Lattice constant c, by material and method

Dy2O2Se (P-3m1)
- calculated, GGA-PBEsol: 6.751 Å
- experiment: 6.786 Å (single crystal, 100 K, single-crystal X-ray diffraction)

LiSr3Be3B3O9F4 (R3m)
- calculated, r²SCAN: 8.307 Å
- experiment: 8.346 Å (153 K, diffraction)

Li2CaGeO4 (I-42m)
- calculated, GGA-PBEsol: 6.562 Å
- experiment: 6.595 Å (diffraction)

Zr5Pb3 (P63/mcm)
- calculated, r²SCAN-L: 5.874 Å
- calculated, HSE: 5.843 Å
- calculated, PBE0: 5.837 Å
- calculated, r²SCAN+D3: 5.827 Å
- calculated, rev-vdW-DF2: 5.835 Å
- calculated, GGA-PBEsol: 5.795 Å
- calculated, GGA-PBE: 5.875 Å
- calculated, LDA: 5.746 Å
- experiment: 5.864 Å (D8_8)
- experiment: 5.852 Å (diffraction)